Crystal; Symmetry; lab value; Method; V/N [Å3/atom]
Ca1 Cs2 F4; I4/mmm; -; DFT-r2SCAN; 21
CsCo3O6; P-31m; -; r²SCAN+U; 14
Al10 C10 Ho3 Rb1; P63/mmc; -; DFT-r2SCAN; 13
RbNbO(SO4)2; Pnma; volume 14.99 Å³/atom (diffraction); DFT-r2SCAN; 15
rock-salt barium sulphide; -; volume 32.58 Å³/atom (diffraction); DFT-r2SCAN; 33
Li1 Pd1 Te1; F-43m; -; r²SCAN+rVV10; 20
Ga1 Rh1 Sr1; P213; -; r²SCAN+rVV10; 24
orthorhombic CsCaI3; Pnma; -; r²SCAN+rVV10; 45
Ac1 I2; P-3m1; -; r²SCAN+rVV10; 42
ReOs3B4; P-6m2; -; DFT-r2SCAN; 10
B19 AuCd; Pmma; volume 18.27 Å³/atom (diffraction); DFT-PBE; 19
Hf1 Pb1 Se3; Pnma; -; r²SCAN+rVV10; 27